[HSE06, corrected for spin-orbit coupling] CsCl-type TlI (space group Pm-3m): calculated smallest direct gap = 2.31 eV [measured: TlI (Cmcm): band gap = 2.87 eV (single crystal, 2 K, polarised reflectance)]
[r²SCAN0] K2Ce(PO4)2 (space group I41/amd): mean atomic volume = 15.7 Å³/atom [measured: volume = 15.86 Å³/atom (diffraction)]
[vdW-DF2] K3Ta2AsS11 (space group Cc, no. 9): a = 14.814 Å, lattice constant b = 12.816 Å, unit-cell parameter c = 9.841 Å, β angle = 100.67 deg
[BEEF-vdW] chromium aluminum carbide MAX phase (space group P63/mmc, no. 194) (remark: in its own antiferromagnetic order): magnetic moment = 0.00 μB per atom